Simulation summary

Formula & Space group & Case & Method & Result & measured \\
\hline
Zr₂SnSb₃ & P-4m2 & - & PBEsol, Reuss's bound at 300 K & PBEsol-calculated K_Reuss at 300 K 91 GPa & - \\
NaAsS₂ & C2/c & start: r²SCAN & G0W0 from r2SCAN & lowest direct E_g^QP (G0W0 from r2SCAN) 2.61 eV; direct QP gap minus fundamental QP gap (G_0W_0 from r2SCAN) 0.14 eV & NaAsS2 (P21/c): band gap 2.23 eV \\
CaTiN₂ & I-42d & wavelength: 1064 & crystal optics for second-harmonic generation (r2SCAN's bands, shifted to HSE06's gap) & 1064 nm birefringence 0.048; min. phase-matched λ_2ω 925 nm & - \\
YPd₂Cd & Fm-3m & - & r²SCAN & width of the photon-energy range with indefinite permittivity 0.00 eV; chroma 19; L* value 74; a* 0.00; CIELAB b* 19; minimum principal-axis plasma energy ħω_p,min 6.53 eV & - \\
SnGe₄Te₅ & R3m & - & r2SCAN+rVV10 & average volume per atom 28 A^3/atom & - \\
Hf₃HgB₄ & P-6m2 & - & GGA-PBEsol & electron-phonon resistivity at 300 K 11 μΩ·cm & - \\
Co₂P & Fm-3m & - & GGA-PBEsol & resistivity of a square wire of width 8 nm at 300 K 14.6 μΩ·cm & - \\
chalcopyrite MgSiN2 & I-42d & - & r²SCAN & electron density-of-states effective mass 0.42 m_0; lightest principal electron mass 0.39 m_0; heaviest principal electron mass 0.45 m_0; energy of the next band above the CBM at the same k-point, relative to the CBM 0.85 eV; valence-band DOS effective mass 4.38 m_0; lowest hole effective mass in any crystal direction 1.54 m_0 & - \\